CdSiAs2 (P-4m2) | HSE06 (remark: doubtful) | theoretical smallest direct gap: 0.289 eV [experiment: CdSiAs2 (I-42d): band gap 1.6 eV]
NaSbS2 (R3m) | PET-OMAD-S (machine-learned potential) | shear modulus (Hill average): 19.04 GPa | Young's modulus (Hill average): 49.75 GPa | elastic constant C11: 84.41 GPa | elastic constant C12: 28.69 GPa | elastic constant C13: 20.79 GPa | elastic constant C33: 77.50 GPa
cesium palladium fluoride Cs2PdF6 (P-3m1), at 10 GPa | r²SCAN | volume: 15.0 Å³ per atom [experiment: Cs2PdF6 (Fm-3m) at ambient pressure: volume 20.25 Å³/atom (diffraction)]
SiP (I4mm) | r²SCAN | density of states within about 0.2 eV of the Fermi level: 0.180 states/eV per atom | mean Fermi velocity: 15.49 10⁵ m/s | Drude plasma energy (mean over directions): 8.331 eV | Drude plasma energy (in the basal plane): 9.939 eV | Drude plasma energy (along c): 3.265 eV | resistivity times mean free path, ρλ (mean over directions): 10.88 10⁻¹⁶ Ω m²
CsRbAgSb (Ama2) | evGW@r²SCAN | theoretical smallest direct gap: 2.364 eV
sodium magnesium silver fluoride NaMgAgF6 (P312), on the lattice of NaMgCuF6 | HSE06 (remark: doubtful: a missing or small moment may come from starting with too little spin, or none) | density of states within about 0.2 eV of the Fermi level: 1.006 states/eV per atom
Rb2NbSeCl5 (I4mm) | r²SCAN+D3(BJ) (remark: without LO-TO splitting) | top optical phonon: 347 cm⁻¹
MoNAs (Cmc2_1) | HSE06 | energy of formation: -0.04 eV per atom
lanthanum nickel nitride La2NiN2 (I4/mmm) | MACE-MPA-0 (machine-learned potential) (remark: without LO-TO splitting) | top optical phonon: 447 cm⁻¹
Co2PtNiAl2 (P4mm) | r²SCAN+SOC | net moment: 0.26 μB per atom
NiCuC4N4 (Cmcm) | LDA (remark: doubtful: it includes the strain energy of another functional's geometry) | energy of formation: 0.45 eV per atom
Lu2NS (R3m), on the lattice of Sc2NS | r²SCAN | resistivity times mean free path, ρλ (in the basal plane): 12.42 10⁻¹⁶ Ω m² | resistivity times mean free path, ρλ (along c): 44.09 10⁻¹⁶ Ω m²